Ba3SrTa2S9 in P-3m1 by r2SCAN+D3(BJ)-ATM => volume 26.9 Å³ per atom
LaBa in P-6m2, hexagonal by DFT (LDA) => volume 40.2 Å³ per atom
SnLi2Se3 in Imm2, orthorhombic by DFT (LDA) => volume 24.1 Å³ per atom [experiment: SnLi2Se3 (Cc): volume = 25.08 Å³/atom (173 K, diffraction)]
ZrMgTeO6 in P312, trigonal, +1% equibiaxial strain in (11-20) by DFT-HSE06 => volume 12.2 Å³ per atom
CuPd2Pt in Cmmm, orthorhombic by DFT-PBEsol => volume 14.0 Å³ per atom
Al2Cu2S3Te in C2, monoclinic by DFT-r2SCAN => volume 20.4 Å³ per atom
SnSr2O4 in Pbam, orthorhombic by HISS => volume 14.5 Å³ per atom
TiMoCN in P31m by PET-OMAD-S (machine-learned potential) => volume 10.6 Å³ per atom
AgCsTe in P-6m2, hexagonal by DFT (LDA) => volume 34.3 Å³ per atom
Ga2AgHf in P4/mmm, tetragonal by optB86b-vdW => volume 17.1 Å³ per atom
rock-salt SrO in Fm-3m, -1.6% biaxial strain in the (001) plane by rigid-ion Morse (force field) => volume 16.6 Å³ per atom [experiment: unstrained SrO (Fm-3m): volume = 17.18 Å³/atom (diffraction)]
SnAuSb in F-43m, cubic by OFR2 => volume 25.5 Å³ per atom